Computed values

We ran PBE on BiTe (#216) (remark: doubtful: it includes the strain energy of another functional's geometry) and found that its energy relative to the P3̄m1 phase is 366.9 meV per atom. We ran MACE-MPA-0 (machine-learned potential) on MgHgZnO3 (P3m1) and found that its B0 is 95 GPa. When ordered MgS₀.₂₅Se₀.₂₅Te₀.₅ (#156) is calculated with revPBE, the mean atomic volume is 30.1 Å3/atom. We ran PET-OMat-S+D3(BJ) (machine-learned potential) on GaSb₃Se₂Te₄ (#6) and found that its B0 is 41 GPa. We ran MACE-MPA-0 (machine-learned potential) on ordered NiAs₀.₅Sb₀.₅ (#187) (2 GPa) and found that its softest optical mode frequency at q = 0 (negative if unstable) is 123.6 1/cm. We ran PBEsol on ordered AlP₀.₅As₀.₅ (#115) (with the lattice vectors of Ga₂PAs) and found that its hole conductivity effective mass (directional harmonic mean) is 0.294 mₑ. We ran LDA on Ba₂FeTaO₆ (#123) ([001]–[110] shear strain: +3%) and found that its density of states N(E) averaged over approximately EF ± 0.2 eV is 0.264 states/eV per atom, its spin polarisation near the Fermi level is -42.24 %, its max. atomic spin moment ms is 2.729 μB, its strain-induced change in total energy is 3.946 meV per atom and its shear stress is 3.316 GPa. We ran rev-vdW-DF2 on TiMoSe₂Te₂ (#187) (with the lattice vectors of WMoSe₂Te₂) and found that its density of states N(E) averaged over approximately EF ± 0.2 eV is 0.516 states/eV per atom. When Hf₅Co₄Ni (#123) (ε_biax = +3% in the (001) plane) is calculated with PBEsol, the strain perpendicular to the (001) plane is -2.967 %. We ran LDA on Ga₄As₃Bi (#25) and found that its density of states N(E) averaged over approximately EF ± 0.2 eV is 0.022 states/eV per atom. When Ca₃Mn₂O₇ (#63) (ε_biax = -2.4% in the (001) plane) is calculated with MACE-MPA-0 (machine-learned potential), the mean atomic volume is 11.3 Å3/atom. As measured, unstrained Ca3Mn2O7 (Cmcm) has a volume of 11.21 Å³/atom (diffraction). We ran PBE on Ti₃Co₃Ge₂Si (#174) (remark: doubtful: it includes the strain energy of another functional's geometry) and found that its formation energy per atom is -0.64 eV/atom. We ran PBE on TiWMoNi (#216) and found that its mean atomic volume is 14.7 Å3/atom. When Fe₃Co₂Ni (#123) is calculated with PET-OMat-S (machine-learned potential), the mean atomic volume is 11.5 Å3/atom. We ran PBEsol on MoSi2-type Au₂Al (#139) (-3% strain applied along the [001] axis) and found that its computed E_gap is 0.00 eV. Experiment gives unstrained Au2Al (phase not stated) a band gap of 0 eV (metallic, no gap). We ran PET-OMAD-S (machine-learned potential) on HfTi₂Mo₃N₆ (#156) and found that its formation energy per atom is -1.11 eV/atom. When Zr₃C₂ (#194) (8 GPa) is calculated with PBEsol, the density of states N(E) averaged over approximately EF ± 0.2 eV is 0.211 states/eV per atom. When ordered AlAs₀.₂₅Sb₀.₇₅ (#65) is calculated with PET-OMat-S (machine-learned potential), the mean atomic volume is 21.4 Å3/atom. When AlCu (P4/mmm) is calculated with PBE, the mean atomic volume is 13.5 Å3/atom. In the lab, AlCu (C2/m) shows a volume of 14.03 Å³/atom (diffraction). We ran PBE on AgCuS (#63) (ε_biax = -1.2% in the (010) plane) (remark: without LO-TO splitting) and found that its highest Γ-point phonon frequency is 303 1/cm. We ran PBE on ordered Zr₀.₅Ti₀.₅Si₂ (#22) (under biaxial strain of +2.4% in the (001) plane, other dimensions fixed) and found that its average distance from each atom to its closest neighbor is 2.628 angstrom, its shortest center-to-vertex distance in the Si coordination polyhedron is 2.608 angstrom and its largest Si–ligand distance in the first coordination shell is 3.370 angstrom. When InTe (#194) is calculated with MACE-MPA-0+D3(BJ) (machine-learned potential), the isotropic shear modulus μ (Hill approximation) is 11.87 GPa, the Hill Young's modulus EH is 30.35 GPa, the elastic stiffness coefficient c11 is 49.74 GPa, the elastic stiffness coefficient c12 is 20.17 GPa, the elastic stiffness coefficient c13 is 10.63 GPa and the elastic stiffness coefficient c33 is 31.65 GPa. We ran PBEsol on β-Y2Si2O7 (C2/m) and found that its computed E_gap is 4.83 eV. When GdYTe₂ (#187) (ε_biax = +2.4% in the (112̄0) plane) is calculated with PBEsol, the unit-cell parameter a is 4.115 angstrom, the length of lattice vector c is 8.250 angstrom, the mass density is 7.031 g/cm³, the average distance from each atom to its closest neighbor is 3.112 angstrom, the shortest center-to-vertex distance in the Te coordination polyhedron is 3.103 angstrom and the largest Te–ligand distance in the first coordination shell is 3.159 angstrom. We ran PBE+D3(BJ) on ordered Sn₀.₂₅Ge₀.₅Si₀.₂₅O₂ (#12) (-1% strain applied along the [001] axis) and found that its hole conductivity effective mass (directional harmonic mean) is 1.465 mₑ. When Fe₅Pt₃Ni₂ (#123) is calculated with PBEsol, the mean atomic volume is 12.5 Å3/atom. When rock-salt NaI (ε_biax = +1.6% in the (110) plane) is calculated with PBEsol, the mean atomic volume is 33.3 Å3/atom. Measurements on unstrained NaI (Fm-3m) find a volume of 33.90 Å³/atom (diffraction). When NbO₂ (#141) (3 GPa) is calculated with PBE, the unit-cell parameter a is 4.022 angstrom, the length of lattice vector c is 8.775 angstrom, the mass density is 5.843 g/cm³, the average distance from each atom to its closest neighbor is 2.012 angstrom, the shortest center-to-vertex distance in the Nb coordination polyhedron is 2.012 angstrom and the largest Nb–ligand distance in the first coordination shell is 2.153 angstrom. In experiments on NbO2 (tetragonal, I41/a) at ambient pressure, the density is 5.9 g/cm³ (theoretical density). When Lu₂Ni₃Si₅ (#72) (-1% strain applied along the [010] axis) is calculated with PBE, the density of states N(E) averaged over approximately EF ± 0.4 eV is 0.276 states/eV per atom, the strain-induced change in total energy is 0.723 meV per atom and the applied uniaxial stress (σ > 0 for tension) is -1.605 GPa. When GePb3C3Sn (Pm) (+2% biaxial strain in the (100) plane, other dimensions held) is calculated with PBEsol (remark: doubtful), the strain-induced change in total energy is 8.786 meV per atom. We ran PBEsol on Ge₂N₂O (#36) (ε_biax = +0.8% in the (001) plane) and found that its computed Eg^dir is 2.808 eV. When ordered Sn₀.₂₅Ge₀.₅₆₂₅Si₀.₁₈₇₅ (#156) is calculated with PBEsol, the mean atomic volume is 25.0 Å3/atom.